[hybrid DFT (HSE06)] orthorhombic Ti₅Sb [Cmmm, #65], (100) face, t_film = 12.0 Å: calculated band gap Eg = 0.00 eV
[mTASK] monoclinic HfSSe [C2/m, #12], nanosheet, 3 ML: calculated band gap Eg = 1.65 eV
[evGW0@r2SCAN] monoclinic ScGeSbTe₄ [Cm, #8]: calculated band gap Eg = 0.71 eV
[HISS] Tl2ZnF4 [I4/mmm], (100) surface, 8.2 Å film: calculated band gap Eg = 5.54 eV
[r2SCAN+D3(BJ)] orthorhombic ordered W₀.₅Mo₀.₅S₂ [Cmm2, #35]: calculated band gap Eg = 1.05 eV; vs measured: W0.5Mo0.5S2 (alloy, P63/mmc): band gap = 1.4 eV (photoluminescence at ambient conditions)
[DFT (r2SCAN)] Lu2TlF7 [Cmmm], (100) surface, 10.3 Å film: calculated band gap Eg = 5.78 eV
[hybrid DFT (HSE06)] trigonal TiMo₂SiC₄ [P3m1, #156], (11-20) face, t_film = 6.6 Å: calculated band gap Eg = 0.31 eV
[hybrid DFT (HSE06)] orthorhombic ordered BaS₀.₂Se₀.₈ [Immm, #71], (100) face, t_film = 6.9 Å: calculated band gap Eg = 1.90 eV
[N12-SX] tetragonal Cs₂MgSnTe₄ [I-42m, #121], (100) face, t_film = 9.0 Å: calculated band gap Eg = 2.41 eV
[HISS+SOC] ilmenite-type CaSnO₃, (10-11) face, t_film = 4.5 Å: calculated band gap Eg = 4.68 eV; vs measured: bulk CaSnO3 (R-3): band gap = 4.4 eV (powder, optical absorption)
[hybrid DFT (HSE06)] tetragonal ordered Mg₀.₇₅Zn₀.₂₅O [P4/nmm, #129]: calculated band gap Eg = 4.48 eV
[DFT (LDA)] hexagonal SnZnS₂ [P6₃mc, #186], nanosheet, 3 ML: calculated band gap Eg = 0.00 eV